tetragonal Al2AsPO8 (I-4, #82)
functional: HSEsol
calculated band gap: 6.6 eV

rhombohedral ordered Cu3P1.5As0.5 (R-3m, #166)
functional: GGA-PBEsol
mean nearest-neighbour distance: 2.307 Å
length of lattice vector a: 7.661 Å
lattice parameter c: 9.171 Å
⟨d⟩ from the Cu site to its 8 NNs: 2.509 Å

monoclinic AlGeSiO6 (P2, #3), -0.8% (001) biaxial strain
functional: DFT-LDA
longest Ge–neighbour distance in the first coordination sphere: 1.745 Å
perpendicular strain ε_⊥ along the (001) normal: 1.190 %

hexagonal Ni3Sb (P6_3/mmc, #194), +1% (0001) biaxial strain
functional: GGA-PBEsol
lowest ω_opt(Γ) (< 0 if imaginary): 98.13 cm^-1

rhombohedral SmLa (R-3m, #166)
functional: SevenNet-0 (machine-learned potential)
formation energy from the elements: 0.0 eV per atom

rhombohedral ordered Ga0.75In0.25Sb (R3m, #160)
functional: MACE-MPA-0 (machine-learned potential)
formation energy from the elements: -0.1 eV per atom

InTl3C3 (P-6m2)
functional: PET-MAD-S 1.6 (machine-learned potential)
C44: 14.38 GPa

nitratine (NaNO3) (R-3c), +1% uniaxial strain along [11-20], other dimensions held
functional: GGA-PBE
remark: doubtful
reciprocal of the direction-averaged inverse hole effective mass: 7.285 m_e

tetragonal Sr2AsF (P4/mmm, #123), (001) plane strained biaxially by -3%, remaining dimensions unchanged
functional: SevenNet-l3i5 (machine-learned potential)
energy difference ΔE with respect to the unstrained lattice: 18.19 meV atom⁻¹
mean in-plane stress σ_∥ (positive = tensile): -3.977 GPa

NaLiBa2As2 (P-62m)
functional: PET-OMat-S (machine-learned potential)
formation energy from the elements: -0.9 eV per atom

cubic manganese telluride (F-43m, #216), P = 3 GPa
functional: GGA-PBE
length of lattice vector a: 6.237 Å
ρ_calc: 4.997 g/cm^3
mean nearest-neighbour distance: 2.701 Å
minimum distance from Mn to any other atom: 2.701 Å
experiment: MnTe (α, NiAs type, P63/mmc) at ambient pressure: density 6.062 g/cm³ (298 K, X-ray unit cell volume); MnTe (α, zinc blende, F-43m) at ambient pressure: a = 6.338 Å (298 K)

CrNbVN3 (P-6)
functional: GGA-PBEsol
density of states N(E) averaged over approximately E_F ± 0.4 eV: 0.414 states/eV per atom
spin polarization around the Fermi energy: 51.90 %
largest local magnetic moment (spin contribution): 1.132 μ_B

Zn4GeSiO8 (I-4)
functional: rigid-ion Morse (force field)
remark: without LO-TO splitting
highest phonon wavenumber at q = 0 (without LO–TO splitting): 897 cm^-1

triclinic ordered W0.5Mo0.5Te0.5Se1.5 (P1, #1), uniaxial ε_[001] = +2%, ε_⊥ = 0
functional: optB88-vdW
calculated minimum direct band gap: 1.059 eV

ReMoWSe9 (P3m1)
functional: DFT-LDA
cell volume per atom: 28 Å3/atom

tetragonal Ga3As2Bi (I-4m2, #119)
functional: PBEsol+D3
calculated band gap: 0.0 eV

cubic lead titanate
functional: GGA-PBEsol
Poisson's ratio (Voigt–Reuss–Hill average): 0.278
longitudinal sound velocity v_l (polycrystalline): 6.211 km/s
S-wave velocity of the polycrystalline material: 3.442 km/s
θ_D^el: 497.8 K
experiment: PbTiO3 (phase not stated): Poisson's ratio 0.2 (approximate, ceramic with PbTiO3 main phase); PbTiO3 (P4mm): Debye temperature 337 K (polycrystal, calorimetric, specific heat)

Lu2Si2O7 (Fd-3m), +0.5% uniaxial strain along [110]
functional: HSE06@PBE
calculated minimum direct band gap: 7.354 eV
experiment: unstrained Lu2Si2O7 (C2/m): optical gap 7.15 eV (10 K, exciton peak in synchrotron VUV luminescence excitation)

Cu2GaAlO4 (P-3m1)
functional: GGA-PBE
length of lattice vector a: 2.951 Å
lattice parameter c: 11.50 Å
ρ_calc: 5.510 g/cm^3
mean nearest-neighbour distance: 1.902 Å

orthorhombic Sc2AlN3 (Immm, #71)
functional: r²SCAN
cell volume per atom: 10 Å3/atom

WTi3Si4 (Pmm2)
functional: PET-MAD-S 1.6 (machine-learned potential)
cell volume per atom: 15 Å3/atom

CdI2-type magnesium iodide (P-3m1, #164)
functional: r2SCAN+D3(BJ)
lowest ω_opt(Γ) (< 0 if imaginary): 66.94 cm^-1

MgCdNF (P3m1), +3% biaxial strain in the (0001) plane, other dimensions held
functional: PET-OMat-S (machine-learned potential)
lowest ω_opt(Γ) (< 0 if imaginary): 69.76 cm^-1

monoclinic ordered Zr0.5Ti0.5H (Pm, #6)
functional: GGA-PBEsol
density of states N(E) averaged over approximately E_F ± 0.4 eV: 0.640 states/eV per atom

monoclinic zinc metastannate (C2/m, #12)
functional: r²SCAN
compression modulus: 139 GPa

CdGe2SiS5 (Cm)
functional: MACE-MPA-0 (machine-learned potential)
cell volume per atom: 22 Å3/atom

tetragonal ordered Sc0.8Al0.2N (I4/m, #87)
functional: GGA-PBEsol
cell volume per atom: 11 Å3/atom

rhombohedral perovskite praseodymium aluminate
functional: GGA-PBEsol
largest local magnetic moment (spin contribution): 1.893 μ_B

hexagonal ordered TiSi0.5Ge0.5 (P-6m2, #187), -0.8% (0001) biaxial strain
functional: GGA-PBEsol
Fermi velocity averaged over the Fermi surface: 2.958 10⁵ m/s
energy difference ΔE with respect to the unstrained lattice: 0.872 meV atom⁻¹
mean in-plane stress σ_∥ (positive = tensile): -0.736 GPa

antimony triiodide, two-dimensional structure
functional: PET-MAD-S 1.6+D3(BJ) (machine-learned potential)
in-plane ⟨Y_2D⟩: 14.79 N/m

rhombohedral SrCu4As2 (R-3m, #166), -3% (0001) biaxial strain
functional: r²SCAN
length of lattice vector a: 4.036 Å
lattice parameter c: 24.13 Å
ρ_calc: 7.194 g/cm^3
mean nearest-neighbour distance: 2.513 Å
distance from arsenic to the closest atom in its first coordination shell: 2.390 Å
longest As–neighbour distance in the first coordination sphere: 3.112 Å
experiment: unstrained SrCu4As2 (R-3m): a = 4.203, c = 23.452 Å (diffraction)

trigonal Fe2Ni (P-3m1, #164), +2% (0001) biaxial strain
functional: WC
net magnetic moment μ: 2.0 μB/atom